According to rVV10, Hf2TeSe5 [Pm] has a volume per atom of 25.6 A^3/atom.

According to hybrid DFT (HSE06), MoRu$_{2}$Si [P4/mmm, No. 123] (remark: doubtful: it includes the strain energy of another functional's geometry) has a heat of formation of -0.47 eV atom⁻¹.

At the r2SCAN+rVV10+SOC level, titanium(IV) telluride [P6$_{3}$/mmc, No. 194] shows a computed bandgap of 0.00 eV. Measurements on TiTe2 (P-3m1) find a band gap of 0 eV (metallic, no gap).

According to r2SCAN+SOC, Al2B4As3Sb3 [P3m1] has an effective mass of electrons of 0.17 m_e.